DFT results

- Sr₂GeS₃ (C2/c), on the lattice of Sr2SnS3: DFT-HSE06 computed bandgap 3.2 eV
- RuTa₅ (Cmmm): rVV10 computed bandgap 0.0 eV
- zinc blende ZnO: DFT-HSE06 computed bandgap 2.4 eV; vs experiment: band gap 3.27 eV (zinc blende)
- ordered Hf₀.₇₅Zr₀.₂₅S₂ (R-3m): r2SCAN+D3(BJ) computed bandgap 1.2 eV
- InGaSSe (R3m), -1.6% biaxial strain in the (0001) plane: r2SCAN0 computed bandgap 2.8 eV
- BaPtTeS6 (P-31c): DFT (LDA) computed bandgap 0.5 eV
- NiMn₇ (I4/mmm): DFT-PBEsol (remark: not the ground state; doubtful) computed bandgap 0.0 eV
- AlSiSb (P-3m1): DFT-HSE06 (remark: doubtful) computed bandgap 0.3 eV
- Fe7Pt (Pmmm), on the lattice of Fe7Ni: OFR2 computed bandgap 0.0 eV
- ordered Mg₀.₄Cd₀.₆S₀.₄Te₀.₆ (R3m), on the lattice of Mg2Zn3S2Te3: GW (G0W0 from r2SCAN) computed bandgap 1.6 eV
- V₂Ba₃O₈ (R-3m), -1% biaxial strain in the (0001) plane: evGW@r2SCAN computed bandgap 7.2 eV; vs experiment: unstrained V2Ba3O8 (R-3m): band gap 3.8 eV (powder, diffuse reflectance)
- TiPt2S5Se (Cm), +1.5% uniaxial strain along [100]: PBE0 computed bandgap 2.1 eV
- AuSnBi (I4mm), on the lattice of AgSnBi: rVV10 computed bandgap 0.0 eV
- Ir₃Fe (Pm-3m), -1.6% uniaxial strain along [001]: DFT-r2SCAN computed bandgap 0.0 eV
- cubic perovskite CuLaO₃: vdW-DF3-opt2 computed bandgap 0.0 eV
- Co₂Pt₂Mo₃Ta (Fmm2): DFT-r2SCAN computed bandgap 0.0 eV
- Al₃YB₄O₁₂ (R32), at 16 GPa: DD-r2SCANH computed bandgap 9.3 eV; vs experiment: Al3YB4O12 (R32) at ambient pressure: optical gap 7.5 eV (ultraviolet transmission cutoff)
- C₅H₅FIN (P2₁/m), at 3 GPa: DD-RSH-CAM computed bandgap 4.1 eV
- Sn₂BaTe₃ (P-3m1): DFT (LDA) computed bandgap 0.6 eV
- Cu₃ScP₂ (P-3m1): DFT-HSE06 computed bandgap 0.0 eV
- PtSnTiSe₆ (P312), at 6 GPa: r2SCAN+rVV10 computed bandgap 0.0 eV
- Pt2PdSi2 (P4/mbm): WC computed bandgap 0.0 eV
- Sr3GeO (Pnma), +1.5% biaxial strain in the (001) plane: DFT-r2SCAN computed bandgap 0.7 eV
- Cu₃Ag₂Co₂ (I4mm): PBEsol+DMFT computed bandgap 0.0 eV
- Hg₇Se₅Te₂ (R3m), -0.75% biaxial strain in the (0001) plane: DFT-HSE06 computed bandgap 0.0 eV
- C₁₆H₈F₆O₆S₂ (P-1), at 1 GPa: DD-r2SCANH computed bandgap 4.0 eV
- Pb₂GaAu₂ (Cmc2₁), -2.25% uniaxial strain along [100], other dimensions held: DFT-HSE06 computed bandgap 0.0 eV
- ZrPb₂O₄ (I4/mmm): DSH computed bandgap 3.1 eV
- Ga₂CoIr (P4/mmm): WC computed bandgap 0.0 eV
- ordered W₁.₅Mo₀.₅TaAl (Pm): DFT-PBEsol computed bandgap 0.0 eV
- Zn₆Ba₅ (P-6m2): DFT-PBEsol computed bandgap 0.0 eV
- BiSeBr (P2₁/m), on the lattice of BiSeCl: DD-RSH-CAM computed bandgap 1.9 eV; vs experiment: unstrained BiSeBr (Pnma): optical gap 1.54 eV (light polarised E perpendicular to c)